Calculations on CuPd2 (space group Immm) with DFT (r2SCAN) yield an E_f of -0.1 eV atom⁻¹.
With r2SCAN+rVV10, we obtain for AgZn2InS4 (space group I-4) a net magnetic moment μ of 0.0 μ_B/atom.
Calculations on Zr2ScSb (space group P4_2/mmc) with r2SCAN+rVV10 (remark: the magnetic order is undecided) yield a maximum on-site magnetic moment of 0.06 μ_B, a magnetisation μ0M of 0.01 T, an abs((N_↑ − N_↓)/(N_↑ + N_↓)) at EF of 0.00 % and a min(E_non-FM) − EFM of 0.0 meV per magnetic atom.
Calculations on Ni5Si (space group Cmmm) with DFT (r2SCAN) yield a maximum on-site magnetic moment of 0.47 μ_B, a magnetisation μ0M of 0.35 T, an abs((N_↑ − N_↓)/(N_↑ + N_↓)) at EF of 53 % and a min(E_non-FM) − EFM of 16 meV per magnetic atom.
Calculations on CdMg3S4 (space group P-43m) with r2SCAN+U, scaled to measurement yield a r²SCAN+U emission energy Eem of Mn²⁺ of 2.28 eV.
With DFT (r2SCAN), we obtain for Ag3O (space group P-31m) an average volume per atom of 15 Å³/atom. Experimentally, Ag3O (P-31m) has a volume of 15.16 Å³/atom (diffraction).
Calculations on CdGe15Si16S48 (space group P1) with r2SCAN+D4 yield a calculated energy band gap of 2.4 eV.
Calculations on a CdHgS2(11-20) slab (space group P3m1) with r2SCAN+rVV10 yield a VBM depth below vacuum of 5.9 eV.
With DFT (r2SCAN), we obtain for a NiLa16Si11(101) slab (space group P-4) (nonmagnetic calculation) an E_surf of 1.0 J/m2.
Calculations on Ti6Ni2N (space group C2/m) with DFT (r2SCAN) yield a density of 5.51 g cm⁻³, a ΔE vs. competing phases of 34 meV per atom, a cohesive energy of the solid of 5.34 eV atom⁻¹ and a D(EF) of 0.80 per eV per atom.
Calculations on In4CdSb4Se (space group Cm) with r2SCAN+rVV10 yield an E_f of -0.3 eV atom⁻¹.
With hybrid DFT (HSE06), we obtain for Cu(SCN)2 (space group P-1) a calculated smallest direct band-gap energy Eg,dir of 2.27 eV. In experiments on it, the optical gap is 1.3 eV (give or take 0.1, at an unstated temperature, by diffuse reflectance, on a powder).
With r2SCAN+rVV10, we obtain for MgCdTeS (space group R3m) a bulk modulus K of 47 GPa.
Calculations on Gd2LiS3 (space group C2/c) with r2SCAN+rVV10 yield an E_f of -2.2 eV atom⁻¹.
With DFT (r2SCAN), we obtain for Lu2ZrO5 (space group P-1) (element: O) a surface oxygen vacancy formation energy of 6.56 eV.
With DFT (r2SCAN), we obtain for BiZnPt (space group F-43m) an average volume per atom of 21 Å³/atom.
Calculations on a CdKGe(011) slab (space group P2_1/c) with DFT (r2SCAN) yield an E_surf of 0.4 J/m2.
Calculations on the (111) surface of cubic ZrO2 (space group Fm-3m) with DFT (r2SCAN) yield a VBM depth below vacuum of 7.2 eV.
With r2SCAN+rVV10, we obtain for Al2ZnSiN4 (space group I-42m) a shear modulus G of 130 GPa and a modulus of elasticity of 324 GPa.
With DFT (r2SCAN), we obtain for PrTaO4 (space group I41/amd) a bulk modulus K of 124 GPa.
Calculations on Ti3Sn2O10 (space group Cmm2) with hybrid DFT (HSE06) yield an average volume per atom of 11 Å³/atom.
With DFT (r2SCAN), we obtain for Gd3Si2O8Br (space group Pnma) a density of 6.17 g cm⁻³, a ΔE vs. competing phases of -2 meV per atom and a cohesive energy of the solid of 6.64 eV atom⁻¹.
With DFT (r2SCAN), we obtain for copper(I) tetracyanoborate (space group P-43m) a density of 1.90 g cm⁻³, a ΔE vs. competing phases of 492 meV per atom and a cohesive energy of the solid of 5.76 eV atom⁻¹. In experiments on CuBC4N4 (P-43m), the density is 1.94 g/cm³ (experimental density, not X-ray).
Calculations on ZnCdTe2 (space group P-4m2) with G0W0@r2SCAN (with r2SCAN's spin-orbit coupling added) yield a calculated G0W0+SOC direct band gap of 1.80 eV and a calculated energy of the minimum direct gap above Eg in G₀W₀ with SO coupling of 0.00 eV.